Computed values

In4Ga2B2As7N (Cm), dopants on mutually distant sites by DFT (r2SCAN) -> unit cell dimension a 13.66 angstrom, unit-cell parameter b 7.791 angstrom, cell length c 13.74 angstrom, minimum N–N separation 5.338 angstrom
Ta2NbIn2Se6 (C2), Hf_Ta center, substitution level 1/6 by DFT (r2SCAN) -> unit cell dimension a 10.54 angstrom, unit-cell parameter b 6.087 angstrom, average bond length at the dopant site (6 nearest neighbors) 2.660 angstrom
KCaCl3 (Cmcm), Bi substituting for Ca, 1 in 6 by DFT (r2SCAN) -> unit cell dimension a 4.152 angstrom, unit-cell parameter b 13.55 angstrom, cell length c 10.10 angstrom, average bond length at the dopant site (6 nearest neighbors) 2.920 angstrom, atomic volume change ΔΩ/Ω_0 2.830 %
TiBi4 (P4/mcc) by DFT-PBEsol -> unit cell dimension a 6.959 angstrom, cell length c 5.811 angstrom, volumetric mass density 10.43 g/cm³, mean distance to the closest neighbouring atom 2.936 angstrom, closest atom–atom distance 2.905 angstrom
La2Zr2O7 (Fd-3m), Ti substituting for La, 1 in 8 by hybrid DFT (HSE06) -> unit cell dimension a 10.74 angstrom, atomic volume change ΔΩ/Ω_0 -1.242 %
Fe5Ni3 (R3m), Mo_Fe center (site 2 of 5), doped with 20% molybdenum by DFT (r2SCAN) -> unit cell dimension a 2.595 angstrom, cell length c 49.66 angstrom, average bond length at the dopant site (12 nearest neighbors) 2.624 angstrom, atomic volume change ΔΩ/Ω_0 5.199 %
ordered Cd0.5Zn0.5O (Cm), Cu_Cd center (site 2 of 2), doped with 25% copper by DFT (r2SCAN) -> unit cell dimension a 11.02 angstrom, unit-cell parameter b 3.285 angstrom, cell length c 5.949 angstrom, average bond length at the dopant site (4 nearest neighbors) 1.996 angstrom, atomic volume change ΔΩ/Ω_0 -4.817 %
Zr2ZnSi (Amm2) by DFT (r2SCAN) -> unit cell dimension a 3.775 angstrom, unit-cell parameter b 3.847 angstrom, cell length c 10.13 angstrom
AuAl (Pnma) by DFT (r2SCAN) -> unit cell dimension a 6.176 angstrom, unit-cell parameter b 3.548 angstrom, cell length c 6.297 angstrom
LuCu2Si2 (I4/mmm) by DFT (r2SCAN) -> unit cell dimension a 3.885 angstrom, cell length c 9.947 angstrom, volumetric mass density 7.924 g/cm³, mean distance to the closest neighbouring atom 2.462 angstrom, closest atom–atom distance 2.309 angstrom [measured: a = 3.907, c = 9.995 Å (ThCr2Si2 type, powder, 300 K, X-ray diffraction)]
Ti2FePtSb2 (I-42d) by hybrid DFT (HSE06) -> unit cell dimension a 6.015 angstrom, cell length c 11.88 angstrom, volumetric mass density 9.117 g/cm³, mean distance to the closest neighbouring atom 2.556 angstrom, avg. distance from Pt to its 8 NNs 2.653 angstrom
beta-zirconium monosilicide by DFT (r2SCAN) -> unit cell dimension a 3.774 angstrom, unit-cell parameter b 9.945 angstrom, cell length c 3.756 angstrom, volumetric mass density 5.622 g/cm³, mean distance to the closest neighbouring atom 2.591 angstrom, closest atom–atom distance 2.438 angstrom [measured: a = 3.764, b = 9.917, c = 3.748 Å (diffraction, on the paper's own axes); ZrSi (phase not stated): density = 5.56 g/cm³ (X-ray)]
ScNi2B (P3212), Co_Ni center, substitution level 1/18 by DFT (r2SCAN) -> unit cell dimension a 4.853 angstrom, cell length c 7.073 angstrom, average bond length at the dopant site (2 nearest neighbors) 1.890 angstrom, atomic volume change ΔΩ/Ω_0 -0.126 %
Mg2SiO4 (dimagnesium silicate) (P-3m1), Rh_Mg center (site 1 of 2), substitution level 1/12 by DFT (r2SCAN) -> unit cell dimension a 5.954 angstrom, cell length c 4.772 angstrom, average bond length at the dopant site (6 nearest neighbors) 2.252 angstrom, atomic volume change ΔΩ/Ω_0 0.934 %
Au4Ag3Bi (Pmma), Cd_Au center (site 1 of 2), substitution level 1/16 by DFT (r2SCAN) -> unit cell dimension a 9.490 angstrom, unit-cell parameter b 6.305 angstrom, cell length c 5.132 angstrom, average bond length at the dopant site (12 nearest neighbors) 3.018 angstrom, atomic volume change ΔΩ/Ω_0 1.150 %
ScIn4Ga3N8 (Cm) by DFT (r2SCAN) -> unit cell dimension a 12.44 angstrom, unit-cell parameter b 3.395 angstrom, cell length c 11.84 angstrom
Pt9ZnIn2 (P4/mmm) by DFT (r2SCAN) -> unit cell dimension a 3.983 angstrom, cell length c 11.88 angstrom
Cs2Ni3S4 (Fmmm) by DFT-PBEsol -> unit cell dimension a 5.846 angstrom, unit-cell parameter b 9.952 angstrom, cell length c 14.53 angstrom, volumetric mass density 4.479 g/cm³, mean distance to the closest neighbouring atom 2.462 angstrom, avg. distance from Ni to its 4 NNs 2.186 angstrom [measured: a = 5.934 Å (on the paper's own axes)]
Mn2ZrGe2 (I4/mmm) by DFT (r2SCAN) -> unit cell dimension a 3.777 angstrom, cell length c 10.96 angstrom, volumetric mass density 7.359 g/cm³, mean distance to the closest neighbouring atom 2.529 angstrom, closest atom–atom distance 2.427 angstrom
Ga4NPAs2 (Amm2), Sb_As center, substitution level 1/8 by DFT (r2SCAN) -> unit cell dimension a 3.801 angstrom, unit-cell parameter b 7.561 angstrom, cell length c 10.75 angstrom, average bond length at the dopant site (4 nearest neighbors) 2.557 angstrom, atomic volume change ΔΩ/Ω_0 1.734 %
Y9In3O2 (P-3m1) by DFT (r2SCAN) -> unit cell dimension a 6.806 angstrom, cell length c 8.372 angstrom
IrCuZn6 (Pmm2), Hg_Zn center (site 1 of 4), substitution level 1/24 by DFT (r2SCAN) -> unit cell dimension a 4.277 angstrom, unit-cell parameter b 5.349 angstrom, cell length c 4.801 angstrom, average bond length at the dopant site (12 nearest neighbors) 2.762 angstrom, atomic volume change ΔΩ/Ω_0 2.094 %
Hf2Zr2CN3 (P3m1) by DFT (r2SCAN) -> unit cell dimension a 3.184 angstrom, cell length c 10.97 angstrom
Pd2Si (dipalladium silicide) (P31m) by DFT-PBEsol -> unit cell dimension a 6.457 angstrom, cell length c 3.458 angstrom
Ag3CuCo2Sn2 (R-3m), Zn substituting for Cu, 1 in 4 by DFT-PBEsol -> unit cell dimension a 4.402 angstrom, cell length c 21.98 angstrom, average bond length at the dopant site (8 nearest neighbors) 2.625 angstrom, atomic volume change ΔΩ/Ω_0 0.552 %
Nb2AlC MAX phase by DFT (r2SCAN) -> unit cell dimension a 3.104 angstrom, cell length c 13.94 angstrom [measured: a = 3.1, c = 13.8 Å (MAX phase)]
NbRhCuIn (F-43m), V substituting for Nb, 1 in 8 by DFT (r2SCAN) -> unit cell dimension a 6.304 angstrom, average bond length at the dopant site (8 nearest neighbors) 2.642 angstrom, atomic volume change ΔΩ/Ω_0 -0.805 %
LuSb2O4Cl (P4/mmm), N_O center, substitution level 1/16 by DFT (r2SCAN) -> unit cell dimension a 3.748 angstrom, cell length c 8.760 angstrom, average bond length at the dopant site (4 nearest neighbors) 2.185 angstrom, atomic volume change ΔΩ/Ω_0 0.227 %
La3Ir8In (Cm), Ag_Ir center (site 2 of 4), substitution level 1/24 by DFT (r2SCAN) -> unit cell dimension a 9.392 angstrom, unit-cell parameter b 5.413 angstrom, cell length c 9.409 angstrom, average bond length at the dopant site (6 nearest neighbors) 2.800 angstrom, atomic volume change ΔΩ/Ω_0 0.432 %
Heusler TaCo2Ga, Zr_Ta center, substitution level 1/8 by DFT-PBEsol -> unit cell dimension a 5.892 angstrom, average bond length at the dopant site (8 nearest neighbors) 2.605 angstrom, atomic volume change ΔΩ/Ω_0 0.693 %
HfAg5 (P4/mmm) by DFT (r2SCAN) -> unit cell dimension a 2.980 angstrom, cell length c 12.14 angstrom, volumetric mass density 11.05 g/cm³, mean distance to the closest neighbouring atom 2.901 angstrom, avg. distance from Hf to its 12 NNs 2.990 angstrom
CaSi2O5 (P-1), Sb_Si center (site 5 of 5), substitution level 1/8 by hybrid DFT (HSE06) -> unit cell dimension a 6.743 angstrom, unit-cell parameter b 7.295 angstrom, cell length c 7.698 angstrom, average bond length at the dopant site (4 nearest neighbors) 1.951 angstrom, atomic volume change ΔΩ/Ω_0 5.974 %